Computed values

With Tersoff (force field), we obtain for C [Fd-3m] (+3% uniaxial strain along [001]) a V/N of 5.8 Å³ per atom. In the lab, unstrained C (Fd-3m) shows a volume of 5.67 Å³/atom (303 K, diffraction).
With PBEsol, we obtain for RuIr [P-6m2] (+0.5% biaxial strain in the (10-10) plane) a V/N of 13.8 Å³ per atom.